Computed values

compound & symmetry & case & functional & remark & result & experimental value \\
\hline
ScSnN & P-6m2 & at 10 GPa & DFT-PBEsol & - & density of states within about 0.2 eV of the Fermi level 0.200 states/eV per atom & - \\
orthorhombic ordered Ge$_{0.4}$Si$_{0.6}$ & Imma & (010)-plane biaxial strain: -1% & DFT-r2SCAN & - & volume 20.7 Å³ per atom & - \\
tetragonal Al$_{2}$IrMn$_{2}$PtZn$_{2}$ & P$\bar{4}$m2 & - & DFT-HSE06 & - & theoretical band gap 0.00 eV & - \\
Ba4Hf3O10 & I4/mmm & - & DFT-HSE06 & - & theoretical band gap 5.15 eV & - \\
trigonal CN$_{3}$Ru$_{3}$Ti & P3m1 & - & DFT-PBEsol & - & density of states within about 0.2 eV of the Fermi level 0.738 states/eV per atom & - \\
triclinic Hf$_{2}$In$_{4}$O$_{12}$Sn & P1 & - & MGGAC & - & theoretical band gap 3.09 eV & - \\
cubic CaCoZn$_{3}$ & Pm$\bar{3}$m & in the BaCoZn$_{3}$ lattice & DFT-PBEsol & - & magnetic moment 0.00 μB per atom & - \\
tetragonal Hg$_{2}$PoTe & P4/mmm & +3% uniaxial strain parallel to [110] & DFT-HSE06 & without LO-TO splitting & highest zone-center phonon 104 cm⁻¹ & - \\
rhombohedral Fe$_{3}$Mn$_{2}$Pd$_{3}$ & R$\bar{3}$m & - & DFT-PBEsol & not the ground state & formation energy 0.15 eV per atom & - \\
Mg2AgAlS4 & Aem2 & - & PET-MAD-S 1.6 (machine-learned potential) & - & transverse speed of sound in a polycrystal 2.586 km/s; elastic Debye temperature 309.0 K & - \\
α-Bi2O3 & P21/c & -2% uniaxial strain along [100] & DFT-PBEsol & - & volume 16.2 Å³ per atom & unstrained Bi2O3 (P21/c): volume 16.51 Å³/atom (diffraction) \\
hexagonal HI$_{3}$Si & P6$_{3}$ & pressurized to 2 GPa & HSE06+D3 & - & theoretical band gap 4.12 eV & - \\
monoclinic SSeSi & P2$_{1}$/c & - & DFT (LDA) & - & theoretical band gap 2.37 eV & - \\
tetragonal Pt$_{5}$W & P4/mmm & - & DFT-PBEsol & - & density of states within about 0.2 eV of the Fermi level 1.201 states/eV per atom & - \\
rhombohedral ordered Hg$_{0.6}$Cd$_{0.4}$Te & R$\bar{3}$m & - & DFT-r2SCAN & doubtful: it includes the strain energy of another functional's geometry & formation energy -0.16 eV per atom & - \\
orthorhombic ordered Sn$_{0.2}$Ge$_{0.2}$Si$_{0.6}$ & Imm2 & - & PET-OMat-S (machine-learned potential) & - & formation energy 0.10 eV per atom & - \\